Calculated properties

GGA-PBEsol gives platinum monosilicide (PtSi) (P4/nmm) an E_f of -0.7 eV per atom. In the lab, PtSi (Pnma) shows a formation enthalpy of -120 kJ/mol (298.15 K).